cubic ordered Na0.25Li0.75Cl (Pm-3m); GGA-PBE; enthalpy of formation -1.8 eV/atom
alpha-Hf; GGA-PBEsol (remark: without LO-TO splitting); top zone-centre optical mode 106 cm-1
tetragonal ordered In0.5Al0.5P (P-4m2), -2.4% uniaxial strain parallel to [100]; PET-OMat-S (machine-learned potential); κl,avg (300 K) 33.78 W/(m K); basal-plane (⊥ c) lattice thermal conductivity at T = 300 K 37.59 W/(m K); lattice thermal conductivity parallel to c (300 K) 26.14 W/(m K); lattice thermal conductivity (κxx + κyy + κzz)/3 at 300 K with one isotope per element 33.87 W/(m K)
wurtzite Si0.5Ge0.5, -1.6% (0001) biaxial strain; LDA+SOC; computed minimum direct band gap 0.582 eV
trigonal strontium cadmium arsenide (SrCd2As2) (P-3m1), using the BaCd2As2 cell parameters; HSE06 hybrid DFT; computed minimum direct band gap 0.774 eV
zinc-blende GaP (F-43m); DFT-LDA; atomic volume 20 Å^3/atom [experimental value: volume 20.24 Å³/atom (diffraction)]
cubic perovskite TaKO3, pressurized to 6 GPa; GGA-PBEsol (remark: without LO-TO splitting); top zone-centre optical mode 573 cm-1 [experimental value: TaKO3 (Pm-3m) at ambient pressure: highest zone-centre phonon 543 cm⁻¹ (powder, 300 K, infrared reflectivity)]
hexagonal Be (P63/mmc), uniaxial [0001] strain of +2.4%, laterally clamped; r2SCAN meta-GGA (remark: doubtful); energy relative to the unstrained structure 5.661 meV atom⁻¹
trigonal tungsten tantalum carbide (WTaC2) (P3m1); RPBE (remark: doubtful: it includes the strain energy of another functional's geometry); enthalpy of formation 0.2 eV/atom
hexagonal zinc selenide (ZnSe) (P63/mmc); GGA-PBE; relative energy vs. the wurtzite polymorph 315.1 meV atom⁻¹
AlBNP (P3m1), -0.5% uniaxial strain along [1-100]; PET-MAD-S 1.6+D3(BJ) (machine-learned potential) (remark: without LO-TO splitting); top zone-centre optical mode 811 cm-1
cubic Ag-Cu-In compound AgCuIn (F-43m); GGA-PBEsol; electron-phonon resistivity at 300 K 5 micro-ohm cm
tetragonal Ti-Nb-Ru compound Ti2NbRu3 (P4/mmm); PET-OMAD-S (machine-learned potential); enthalpy of formation -0.6 eV/atom
A15 IrV3; r2SCAN meta-GGA; softest optical mode frequency at q = 0 (negative if unstable) 139.0 cm-1; total EPC strength λ 0.223; electronic MFP λe (T = 300 K) 8.656 nm
Lu (P63/mmc), at 0.5 GPa; GGA-PBEsol; incompressibility 53 GPa [experimental value: Lu (hcp, P63/mmc) at ambient pressure: bulk modulus 47.6 GPa]
beta-AgI (P63mc); HSE06@PBE; computed band-gap energy 2.5 eV [experimental value: band gap 2.8 eV]
calcite LuBO3 (R-3c); GGA-PBEsol; incompressibility 155 GPa
tetragonal Ni2LuB2C (I4/mmm); GGA-PBEsol; incompressibility 207 GPa
LuAuGe (P63mc), +1.5% biaxial strain in the (0001) plane; GGA-PBEsol; energy relative to the unstrained structure 6.575 meV atom⁻¹; mean in-plane stress σ∥ (positive = tensile) 3.555 GPa
orthorhombic hafnium tantalum silicide (HfTaSi) (Ima2); r2SCAN meta-GGA; total EPC strength λ 0.372; electronic MFP λe (T = 300 K) 5.305 nm
tetragonal lanthanum gold antimonide (LaAuSb2) (P4/nmm); GGA-PBEsol; atomic volume 25 Å^3/atom [experimental value: volume 25.66 Å³/atom (diffraction)]
hexagonal LiO, -1.5% (11-20) biaxial strain; GW (G0W0 from PBE); computed band-gap energy 5.4 eV [experimental value: unstrained LiO (P63/mmc): optical gap 3.0 eV (powder, 295 K, UV/Vis diffuse reflectance)]
cubic niobium antimonide (Nb3Sb) (Pm-3n), uniaxial [001] strain of -3.6%, laterally clamped; vdW-DF2 (remark: doubtful); near-Fermi-level density of states (DOS, window half-width ≈ 0.2 eV) 0.462 states/eV per atom
MoPd3 (I4/mmm); GGA-PBEsol; Debye characteristic temperature from elastic data 405.6 K